3R-WS2 [R3m], at 1 GPa by r²SCAN+D3(BJ) => lowest optical phonon at the zone centre (negative if imaginary) 302.2 cm⁻¹, mean lattice thermal conductivity at 300 K 133.0 W/(m K), lattice thermal conductivity across the c axis at 300 K 196.7 W/(m K), lattice thermal conductivity along the c axis at 300 K 5.466 W/(m K), mean lattice thermal conductivity at 300 K with a single isotope of each element 185.7 W/(m K); vs experiment: WS2 (P63/mmc) at ambient pressure: thermal conductivity 53 W/(m K) (bilayer), thermal conductivity 124 W/(m K) (in the basal plane, 295 K), thermal conductivity 1.7 W/(m K) (along c, 295 K)